Simulation summary

Formula; Symmetry; System; Theory; Result; expt.
HfTaGe; Pnma, #62; -; r2SCAN+rVV10; ΔH_f -0.66 eV per atom; -
CaLa2S4; I-42d; -; an optimally tuned hybrid (PBE-based, with a spin-orbit correction); min. direct gap minus E_g (optimally tuned hybrid DFT) 0.00 eV; -
Cu16Hg7ReSi8Te24S8; Cm; -; r2SCAN+rVV10; ΔH_f -0.15 eV per atom; -
CaMgAg (100) surface; Pnma, #62; -; r2SCAN+rVV10; surface energy 0.94 J/m^2; -
Bi12SnO20; I23; -; PBEsol-1/2; PBEsol energy gap with the DFT-1/2 self-energy correction 4.06 eV; band gap = 2.86 eV (powder, 295 K, diffuse reflectance)
stishovite (silica); P42/mnm, #136; -; r²SCAN; "ρ_calc 4.27 g/cm³; energy relative to competing phases 143 meV per atom; cohesive energy (E_coh) 6.33 eV per atom"; density = 4.28 g/cm³ (stishovite, 298 K, crystallographic), cohesive energy = 1809.7 kJ/mol, or 6.252 eV per atom (stishovite, 298 K, enthalpy of atomisation from thermochemical data)
hexagonal Mn3Ge (10-10) surface; P63/mmc, #194; -; RPBE; "RPBE adsorption energy of H -0.38 eV; RPBE adsorption energy of OH -0.22 eV; E_ads(H) − E_ads(OH) (RPBE) -0.16 eV"; -
K2NiP2; Cmcm; -; r²SCAN; "ρ_calc 2.71 g/cm³; energy relative to competing phases -35 meV per atom; cohesive energy (E_coh) 3.21 eV per atom"; -
Zr4NbGa3 (001) surface; I4/mcm, #140; -; r²SCAN; vacuum work function 3.83 eV; -
NbW4; I4/m, #87; -; r²SCAN; "G-modulus 133 GPa; Young's modulus E 346 GPa"; -
Cu3ScSe3 (0001) surface; R-3, #148; atoms: as cut; r2SCAN+rVV10; "ionization potential (semilocal DFT) 3.71 eV; electron affinity (semilocal DFT) 2.71 eV"; -
Gd2TiO5 (210) surface; Pnma, #62; -; r²SCAN; surface energy 0.87 J/m^2; -